Simulation summary

TlLuPI in R3m, -3.6% biaxial strain in the (0001) plane, other dimensions held by PBE+D3(BJ) -> energy relative to the unstrained cell 22.78 meV/atom, mean in-plane stress, positive in tension -3.625 GPa
InYN<sub>2</sub> in R-3m, at 1.5 GPa by GGA-PBEsol -> change in volume -0.845 %
cubic perovskite PbSnO3 in Pm-3m by r2SCAN meta-GGA (remark: doubtful) -> hole mass (harmonic mean over directions) 1.429 m_e
PbLi<sub>2</sub>NAs in P4/mmm, +1% biaxial strain in the (001) plane by DFT-LDA -> density of states within about 0.2 eV of the Fermi level 0.515 states/eV per atom, energy relative to the unstrained cell 1.519 meV/atom, mean in-plane stress, positive in tension 1.572 GPa
NbTaSrLi<sub>2</sub>O<sub>7</sub> in Cmcm by GGA-PBE -> volume 12.2 Å³ per atom
HfZrS4 in P3m1 by rev-vdW-DF2 -> calculated band gap 0.87 eV
SnLa<sub>2</sub>PbO<sub>6</sub> in R3 by GGA-PBE -> volume 17.0 Å³ per atom
tetragonal NaNbO3 in P4/mbm by r2SCAN meta-GGA -> calculated smallest direct gap 2.420 eV; vs experiment: NaNbO3 (Pbcm): smallest direct gap 4.45 eV (295 K, spectroscopic ellipsometry)